compound	space group	functional	remark	result	lab value
CuMgVO4(OH)	P212121	HSE06	-	calculated minimum direct band gap 3.86 eV	-
RbPrZnS3	Pnma	HSE06	4f levels left out	calculated minimum direct band gap 2.31 eV	-
TaV3O10	P1	r2SCAN+U	-	calculated minimum direct band gap 2.27 eV	-
(ClF2)(BF4)	Amm2	HSE06	-	calculated minimum direct band gap 5.33 eV	-
CuO	P6222	r2SCAN+U	-	calculated minimum direct band gap 1.43 eV	-
Rb2LiTaO4	Pca21	r2SCANh	-	calculated minimum direct band gap 5.65 eV; mass density 5.00 g cm⁻³	-
PaFeSb	F-43m	HSE06	-	calculated minimum direct band gap 0.69 eV	-
Ti4Ta2O13	Ima2	r2SCANh	-	calculated minimum direct band gap 3.36 eV; calculated band gap with SOC 3.36 eV; mass density 6.84 g cm⁻³; decomposition energy (negative if stable) 62 meV/atom	-
SiO2	I-42d	r²SCAN	-	calculated minimum direct band gap 6.64 eV	SiO2 (P42/mnm): optical gap = 8.75 eV (single crystal, 290 K, optical absorption threshold)
LiBiSe2	P3m1	HSE06	-	calculated minimum direct band gap 2.03 eV	-
AgMgAuSiTe4	I-4	HSE06	-	calculated minimum direct band gap 1.43 eV	-
TiGe3O8	Pmmm	HSE06	-	calculated minimum direct band gap 3.14 eV; calculated band gap with SOC 3.14 eV; mass density 5.70 g cm⁻³; decomposition energy (negative if stable) 17 meV/atom	-